Simulation summary

According to r2SCAN meta-GGA, Lu2Si2O7 in P21/c (temperature: 300) has a lattice thermal conductivity along the most conductive direction at room temperature (BTE, r2SCAN) of 7.77 W/m-K, a r2SCAN-BTE orientationally averaged lattice thermal conductivity at room temperature in the isotopically pure limit of 6.63 W/m-K, a fractional four-phonon contribution to the inverse lifetime of heat-carrying phonons at room temperature from Boltzmann transport theory at the r2SCAN level of 9.1 %, a MFP below which phonons contribute 50% of κ_lat at room temperature (r²SCAN, BTE) of 66.1 nm, a κ_ph,a (300 K, r2SCAN BTE) of 7.10 W/m-K and a b-axis lattice thermal conductivity at room temperature from the Boltzmann transport equation with r2SCAN of 6.05 W/m-K. When Lu2Si2O7 (C2/m) is measured, the thermal conductivity is 4.4 W/(m K) (295 K).
At the r2SCAN+rVV10 level, Tl3InSe4 in I-42m (temperature: 300) shows a lattice thermal conductivity along the most conductive direction at room temperature (BTE, r2SCAN) of 0.96 W/m-K, a r2SCAN-BTE orientationally averaged lattice thermal conductivity at room temperature in the isotopically pure limit of 0.54 W/m-K, a fractional four-phonon contribution to the inverse lifetime of heat-carrying phonons at room temperature from Boltzmann transport theory at the r2SCAN level of 34.9 %, a MFP below which phonons contribute 50% of κ_lat at room temperature (r²SCAN, BTE) of 3.5 nm, a κ_ph,a (300 K, r2SCAN BTE) of 0.33 W/m-K and a b-axis lattice thermal conductivity at room temperature from the Boltzmann transport equation with r2SCAN of 0.33 W/m-K.